| compound | symmetry | case | functional | remark | result | expt. |
|---|---|---|---|---|---|---|
| GaBi3P4 | Pm | in the unit cell of In3GaP4 | HSE06 hybrid DFT | - | N(E) within ~0.2 eV of E_F 0.266 states/eV per atom | - |
| HfNbSe2Te2 | P-3m1 | - | r2SCAN+D3(BJ) | without LO-TO splitting | highest-frequency Γ mode without LO–TO splitting 276 cm^-1 | - |
| trigonal BaSi2 | P-3m1 | - | r2SCAN meta-GGA | - | a-axis length 4.054 Å; unit-cell parameter c 5.378 Å; mass per unit volume 4.198 g/cm^3; mean nearest-neighbour distance 2.731 Å; smallest first-neighbour distance of barium 3.312 Å; first-shell Ba bond distance (max.) 3.312 Å | a = 4.047, c = 5.33 Å (high-pressure form, EuGe2 type, X-ray diffraction), density = 4.26 g/cm³ (high-pressure form, EuGe2 type) |
| Ge8SiC | Imm2 | - | r2SCAN meta-GGA | - | first-shell C bond distance (max.) 2.187 Å | - |
| KSbSe2 | R-3m | - | r2SCAN meta-GGA | - | average volume per atom 29.4 Å³/atom | KSbSe2 (P-1): volume = 30.48 Å³/atom (diffraction) |
| InRbO2 | R-3m | - | r2SCAN meta-GGA | doubtful | direction-averaged hole mass m_h (harmonic mean) 1.368 mₑ | - |
| Al3PtHf3Si2 | P-62m | - | HSE06 hybrid DFT | doubtful: it includes the strain energy of another functional's geometry | formation enthalpy -0.78 eV atom⁻¹ | - |
| Zr2As | I4/mmm | -2% uniaxial strain along [001] | r2SCAN meta-GGA | - | strain averaged over the two transverse directions 0.520 % | - |
| Zn3Al | R-3m | ε_biax = +3% in the (0001) plane, all other strains zero | r2SCAN meta-GGA | - | mean nearest-neighbour distance 2.758 Å; smallest first-neighbour distance of zinc 2.758 Å; first-shell Zn bond distance (max.) 2.876 Å | - |
| AlLa3S | Pm-3m | - | SCAN | - | N(E) within ~0.2 eV of E_F 0.547 states/eV per atom | - |
| SnCu6W | P4/mmm | in the unit cell of WRh6Sn | optB86b-vdW | - | calculated band gap 0.00 eV | - |
| CaPdCu | Imma | - | DFT (PBEsol) | - | N(E) within ~0.2 eV of E_F 0.300 states/eV per atom; G_VRH 40.12 GPa; E_Hill 105.3 GPa; free-carrier plasma energy averaged over all directions 4.321 eV; product of resistivity and electron mean free path, averaged over directions 17.79 10⁻¹⁶ Ω m²; ν_H 0.313 | - |
| Al2TiSi | Cmcm | - | SCAN+rVV10 | - | formation enthalpy -0.31 eV atom⁻¹ | - |
| Rb3LuBr6 | R-3 | - | DFT (PBEsol) | - | average high-frequency dielectric constant 2.799; static refractive index n(0) averaged over directions 1.673; birefringence (n_e − n_o) 0.017 | - |
| AlInTe3 | P21/m | shear strain of +2.4% between the [010] and [001] directions | HSE06+D3 | without LO-TO splitting | highest-frequency Γ mode without LO–TO splitting 401 cm^-1 | - |
| Sc4PAs3 | Cmmm | - | AM05 | - | N(E) within ~0.2 eV of E_F 0.136 states/eV per atom | - |